Computed values

With SevenNet-l3i5 (machine-learned potential), we obtain for H3 K1 Mg1 (Pm-3m, #221) ((001) biaxial strain, ε = +0.75%) a cell volume per atom of 13 Å3/atom. In experiments on unstrained H3 K1 Mg1 (Pm-3m), the volume is 13.04 Å³/atom (diffraction). Calculations on Co6PdNi (Pm) with PET-OMat-S (machine-learned potential) yield a cell volume per atom of 11 Å3/atom. With GGA-PBE, we obtain for Bi1 Sb1 Se1 Te2 (Imm2, #44) a cell volume per atom of 31 Å3/atom. With MACE-MPA-0 (machine-learned potential), we obtain for Ge2 Na1 Zn2 (I4/mmm, #139) (uniaxial strain ∥ [001]: +2%) a cell volume per atom of 20 Å3/atom. Calculations on cubic perovskite BaNbO<sub>3</sub> (Pm-3m, #221) with r²SCAN yield a cell volume per atom of 14 Å3/atom. Experimentally, it has a volume of 13.18 Å³/atom (diffraction). Calculations on ZrTi3O8 (Cm) with rigid-ion Morse (force field) yield a cell volume per atom of 12 Å3/atom. Calculations on N3 Sc2 Y1 (Immm, #71) (under an applied pressure of 2 GPa) with r²SCAN yield a cell volume per atom of 12 Å3/atom. Calculations on Lu2 Mg1 O4 (I4/mmm, #139) (under an applied pressure of 4.5 GPa) with GGA-PBE yield a cell volume per atom of 12 Å3/atom.